| compound | space group | case | method | remark | cell volume per atom [Å³ per atom] | expt. |
|---|---|---|---|---|---|---|
| cobalt pentlandite (Co9S8) | - | under biaxial strain of -2% in the (001) plane | PBEsol | - | 13 | unstrained Co9S8 (Fm-3m): volume 14.39 Å³/atom (diffraction) |
| Na2F | #164 | - | PET-OMat-S (machine-learned potential) | - | 20 | - |
| Ta5MoC6 | C2/m | at 20 GPa | LDA | - | 10 | - |
| KNbF3 | Pm-3m | at 12 GPa | PET-OMat-S (machine-learned potential) | - | 15 | - |
| L10 IrV | #123 | under biaxial strain of +1.5% in the (001) plane | revPBE | - | 14 | unstrained IrV (P4/mmm): volume 14.00 Å³/atom (diffraction) |
| 4H-Ge | #194 | - | AM05 | - | 23 | Ge (Fd-3m): volume 22.64 Å³/atom (298 K, diffraction) |
| Tl9GdS6 | #87 | - | PBE+U | - | 30 | - |
| NiCaGeH | #129 | under biaxial strain of -0.5% in the (100) plane | PBEsol | - | 15 | unstrained NiCaGeH (P4/nmm): volume 15.52 Å³/atom (diffraction) |
| PtGe4Se2Te3 | #8 | - | PET-MAD-S 1.6 (machine-learned potential) | - | 24 | - |
| orthorhombic VCrO4 | #63 | under biaxial strain of +0.8% in the (010) plane | PET-OMat-S (machine-learned potential) | not the ground state | 12 | unstrained VCrO4 (Cmcm): volume 11.38 Å³/atom (diffraction) |
| AgP2VSe6 | #5 | - | rev-vdW-DF2 | - | 23 | volume 23.35 Å³/atom (diffraction) |
| ordered Sr0.5Ca0.5HfO3 | #123 | - | PBEsol | - | 14 | - |
| Y3Ni13B2 | P6/mmm | at 4.5 GPa | PET-OMat-S (machine-learned potential) | - | 12 | - |
| BaZrO3 | I4/mcm | - | PET-OMat-S+D3(BJ) (machine-learned potential) | - | 15 | BaZrO3 (Pm-3m): volume 14.73 Å³/atom (diffraction) |
| K4SrSe2F2 | P4/mmm | +2.4% uniaxial strain along [001] | PBE+D3(BJ) | - | 37 | - |
| L12 AuCu3 | Pm-3m | - | PBEsol | - | 13 | volume 13.08 Å³/atom (diffraction) |